## CuGaS2 (space group P4/mmm)
r²SCAN+rVV10 results
remark: without LO-TO splitting
highest optical phonon frequency at Γ: 324 cm^-1
experimental value: CuGaS2 (chalcopyrite, I-42d): highest zone-centre phonon 372 cm⁻¹ (Raman spectroscopy)

## L12 PdCu3 (space group Pm-3m)
PET-OMAD-S (machine-learned potential) results
polycrystalline P-wave velocity: 4.866 km/s
speed of sound (shear waves, polycrystal): 2.348 km/s
Debye temperature from elastic wave velocities: 341.2 K
experimental value: PdCu3 (disordered fcc (A1), Fm-3m): Debye temperature 323 K (calorimetric)

## tetragonal Ba2MnMoO6 (space group P4/mmm, no. 123)
PW91 results
remark: doubtful: it includes the strain energy of another functional's geometry
enthalpy of formation: -2.50 eV atom⁻¹

## Hg3Cd4SeTe6 (space group Cm)
PET-MAD-S 1.6 (machine-learned potential) results
cell volume per atom: 34.4 Å³/atom

## Mg2PBr (space group R3m)
PBE+D3(BJ) results
remark: without LO-TO splitting
highest optical phonon frequency at Γ: 409 cm^-1

## rhombohedral ScGe3B3 (space group R3m, no. 160)
LDA results
remark: doubtful: it includes the strain energy of another functional's geometry
enthalpy of formation: 0.47 eV atom⁻¹

## NiS (space group P63/mmc), on the lattice of NiSe
WC results
net magnetization: 0.00 Bohr magnetons per atom

## hexagonal TiMoN2 (space group P63/mmc, no. 194), -1% biaxial strain in the (0001) plane
PBEsol results
a-axis lattice constant: 2.805 Å
lattice parameter c: 11.13 Å
mass per unit volume: 7.523 g cm⁻³
average nearest-neighbour interatomic distance: 2.126 Å
min. Ti–1NN distance: 2.116 Å
longest Ti–neighbour distance in the first coordination sphere: 2.116 Å

## Nb2Mo2Se5Te3 (space group Pm), -0.8% uniaxial strain along [001]
PBE+D3(BJ) results
a-axis lattice constant: 5.949 Å
unit-cell edge length b: 3.428 Å
lattice parameter c: 12.92 Å
mass per unit volume: 7.280 g cm⁻³
average nearest-neighbour interatomic distance: 2.606 Å
min. Mo–1NN distance: 2.541 Å

## hexagonal BaCuP (space group P63/mmc, no. 194), on the lattice of SrCuP
PBE results
remark: doubtful
DOS within ~0.2 eV of E_F: 0.071 states/eV per atom

## cubic NbC (space group Fm-3m, no. 225), on the lattice of HfC
PBE results
average nearest-neighbour interatomic distance: 2.326 Å
mean Nb-site bond distance (CN = 6): 2.326 Å

## monoclinic Li4MgGeO4 (space group C2/m, no. 12), at 5 GPa
LAK results
calculated E_g: 1.24 eV